First-principles data

[GW (G0W0 from PBEsol)] KYTe2 (potassium yttrium telluride) (R-3m), in the KLaTe2 lattice: calculated band gap = 2.67 eV
[PET-OMat-S (machine-learned potential)] PbS (lead sulfide) (P6_3/mmc): volume = 27.4 Å³/atom [experimental value: PbS (Fm-3m): volume = 26.15 Å³/atom (diffraction)]
[EAM (force field)] AgPt intermetallic (P-3m1): volume = 15.8 Å³/atom
[PBE] rhombohedral Sb (R-3m) (remark: doubtful): density of states within about 0.2 eV of the Fermi level = 0.058 states/eV per atom
[PBEsol] MgO (Fm-3m): density = 3.588 g/cm³, mean distance to the nearest neighbour = 2.105 Å, lattice constant a = 4.210 Å, mean distance from the O site to its 6 nearest neighbours = 2.105 Å [experimental value: density = 3.58 g/cm³ (Irtran 5), a = 4.21 Å (face-centered cubic, single crystal)]
[PBEsol] Mg2SSe (P-4m2): density = 2.730 g/cm³, mean distance to the nearest neighbour = 2.486 Å, lattice constant a = 4.098 Å, lattice constant c = 5.782 Å, mean distance from the Mg site to its 4 nearest neighbours = 2.508 Å
[r2SCAN] NbW2 intermetallic (P-3m1): density of states within about 0.2 eV of the Fermi level = 0.415 states/eV per atom, mean Fermi velocity = 8.177 10⁵ m/s, Drude plasma energy (mean over directions) = 7.552 eV, Drude plasma energy (in the basal plane) = 7.582 eV, Drude plasma energy (along c) = 7.492 eV, resistivity times mean free path, ρλ (mean over directions) = 8.376 10⁻¹⁶ Ω m²
[PBE+D4] Au2S (Pn-3m), at 2 GPa: electron effective mass = 0.19 m_e
[PBEsol] cubic perovskite CsCdF3 (Pm-3m): volume = 17.8 Å³/atom
[MS2] NaTlO2 (sodium thallium oxide) (R-3m), at a pressure of 1.5 GPa: electron effective mass = 0.23 m_e
[PBEsol] zinc-blende InP (F-43m), at 6 GPa (remark: without LO-TO splitting): highest zone-center phonon = 326 cm-1 [experimental value: InP (zinc blende, F-43m) at ambient pressure: highest zone-centre phonon = 305 cm⁻¹ (single crystal, 300 K, Raman scattering)]
[PBEsol] 2H delafossite CuGaO2: shear modulus (Hill average) = 62.02 GPa, Young's modulus (Hill average) = 165.7 GPa, elastic constant C11 = 245.2 GPa, elastic constant C12 = 87.65 GPa, elastic constant C13 = 107.3 GPa
[MACE-MPA-0 (machine-learned potential)] Ru2Al3 intermetallic (I4/mmm): volume = 13.8 Å³/atom
[WC] W2RuCu intermetallic (I4/mmm): density of states within about 0.2 eV of the Fermi level = 0.817 states/eV per atom, mean Fermi velocity = 3.405 10⁵ m/s
[rev-vdW-DF2] BN (Fmm2), -1% (010) biaxial strain: volume = 8.8 Å³/atom [experimental value: unstrained BN (F-43m): volume = 5.91 Å³/atom (diffraction)]
[PBEsol] CaMg2 intermetallic (P6_3/mmc) (remark: doubtful: the k-mesh, or the interpolation on it, may be too coarse): lattice constant a = 6.229 Å, lattice constant c = 9.863 Å [experimental value: a = 6.22, c = 10.1 Å (MgZn2 type (C14))]